Simulation summary

Calculations on AsSbSeTe2 (space group Imm2) with PBEsol yield a density of states within about 0.2 eV of the Fermi level of 0.601 states/eV per atom.
With PBE, we obtain for CoFe2 (space group Fmmm) (-2% biaxial strain in the (001) plane) a lattice constant a of 2.783 Å, a lattice constant b of 3.960 Å, a lattice constant c of 12.23 Å, a density of 8.410 g/cm³, a mean distance to the nearest neighbour of 2.420 Å and a shortest distance from Fe to its first shell of neighbours of 2.420 Å.
Calculations on YScInN$_{3}$ (space group I4mm) with PET-OMAD-S (machine-learned potential) yield a lowest optical phonon at the zone centre (negative if imaginary) of 111.9 cm⁻¹.
With GFN1-xTB (tight binding), we obtain for Ti4VCN4 (space group R3m) (+0.5% uniaxial strain along [0001]) an energy relative to the unstrained cell of 0.285 meV/atom and a uniaxial stress, positive in tension of 1.403 GPa.
With PBE, we obtain for AgAlB$_{4}$C$_{4}$ (space group P2/m) (+1% uniaxial strain along [001], other dimensions held) a mean distance to the nearest neighbour of 1.688 Å, a shortest distance from C to its first shell of neighbours of 1.547 Å and a longest distance from C to its first shell of neighbours of 1.638 Å.
With PBE+D3(BJ), we obtain for InGa$_{3}$Se$_{2}$S$_{2}$ (space group P3m1) a formation energy of -0.59 eV per atom.
Calculations on aluminium orthophosphate (AlPO$_{4}$) (space group P6$_{3}$mc) (+2.4% biaxial strain in the (0001) plane, other dimensions held) with PBE+D4 yield an electron effective mass of 0.58 electron masses.
With PBEsol, we obtain for yttrium orthoniobate (YNbO$_{4}$) (space group P$\bar{4}$m2) (at 8 GPa) (remark: doubtful) an electron effective mass of 0.58 electron masses.
With MACE-MPA-0+D3(BJ) (machine-learned potential), we obtain for MgCd2Zn3O6 (space group Cm) (+1.2% biaxial strain in the (100) plane) an energy relative to the unstrained cell of 1.436 meV/atom and a mean in-plane stress, positive in tension of 1.430 GPa.
Calculations on MgZn3O4 (space group P3m1) (-1.2% biaxial strain in the (11-20) plane) with PBEsol yield a volume of 11.7 Å³ per atom.
Calculations on Mn$_{2}$ZnTe$_{3}$ (space group P$\bar{3}$m1) with LDA yield a magnetic moment of 1.24 μB per atom.
With Stillinger-Weber (force field), we obtain for wurtzite CdTe (space group P63mc) (+1.6% biaxial strain in the (0001) plane) an energy relative to the unstrained cell of 3.180 meV/atom and a mean in-plane stress, positive in tension of 0.895 GPa.
With PBEsol, we obtain for Pd (space group Fm-3m) a volume of 14.5 Å³ per atom. In experiments on it, the volume is 14.71 Å³/atom (diffraction).
With r2SCAN, we obtain for Ga$_{2}$InSb$_{3}$ (space group P3m1) a volume of 31.0 Å³ per atom.
Calculations on sodium aurate (NaAuO$_{2}$) (space group Cmcm) with PBEsol yield a calculated smallest direct gap of 1.588 eV.
With Stillinger-Weber (force field), we obtain for CdHgTe$_{2}$ (space group Cm) a bulk modulus of 42 GPa.